Calculated properties

Within r2SCAN meta-GGA, full-Heusler YPd2Sb is found to have a total magnetic moment per atom of 0.00 μB/atom.

Within r2SCAN meta-GGA, the (211) surface of ScNi4In in F-43m (no spin) is found to have a specific surface energy of 1.95 J m-2.

Within r2SCAN+U+rVV10, the (04-1) surface plane of cupric chromate (CuCrO4) in P-1, triclinic is found to have a specific surface energy of 0.49 J m-2.

Within r2SCAN+rVV10, Ta2WTe in P4/nmm, tetragonal is found to have a G-modulus of 44 GPa and an E of 113 GPa.

Within r2SCAN meta-GGA, ThNi2 in P6/mmm is found to have an average volume per atom of 18.1 Å3/atom. As measured, ThNi2 (P6/mmm) has a volume of 17.47 Å³/atom (diffraction).

NaSi2(AsO4)3 (10-14) in R-3, rhombohedral was studied in r2SCAN+rVV10, where its ionization potential (semilocal DFT) equals 8.21 eV and its electron affinity at the semilocal level equals 3.85 eV.

Al2SnF8 in P2/c was studied in r2SCAN meta-GGA, where its average volume per atom equals 13.2 Å3/atom.

Ru4PoTe7 in R3, rhombohedral was studied in HSE06 hybrid DFT, where its theoretical lowest direct bandgap equals 0.90 eV and its theoretical Eg^SOC equals 0.54 eV.

Lu7AgGe4O20 (10-2) in P1, triclinic was studied in r2SCAN meta-GGA, where its specific surface energy equals 1.02 J m-2.

HgSn12Se24 in R-3 was studied in DFT (PBEsol), where its mass density equals 5.92 g/cm3, its energy above the lowest-energy combination of other phases equals 22 meV/atom and its DOS at the Fermi level equals 0.29 per eV per atom.

marcasite lithium superoxide in Pnnm, orthorhombic was studied in r2SCAN+rVV10, where its maximum on-site magnetic moment equals 0.26 μ_B, its volume magnetization μ0M equals 0.00 T and its energy change from FM to the most stable non-FM ordering equals -20 meV per magnetic atom.

Within derived from a search for surface states (r2SCAN), Sr2BiGaO6 in P21/c (remark: may differ on a face or cut of like energy; a learned potential puts a cut that couldn't be used 0.18 J/m² lower) is found to have a fraction of the bulk semilocal band gap retained at the surface of 43 %.

kappa-Hf9Mo4P was studied in r2SCAN meta-GGA, where its ΔEf equals -0.33 eV per atom.

TaNi2TeSe in Pnma, orthorhombic was studied in r2SCAN+rVV10, where its ΔEf equals -0.51 eV per atom.

Within r2SCAN meta-GGA, Si5O9Te in P21, monoclinic is found to have a G-modulus of 35 GPa and an E of 66 GPa.

Within r2SCAN+rVV10, Ba4Zn5As4O3 in I-4m2, tetragonal is found to have a G-modulus of 38 GPa and an E of 95 GPa.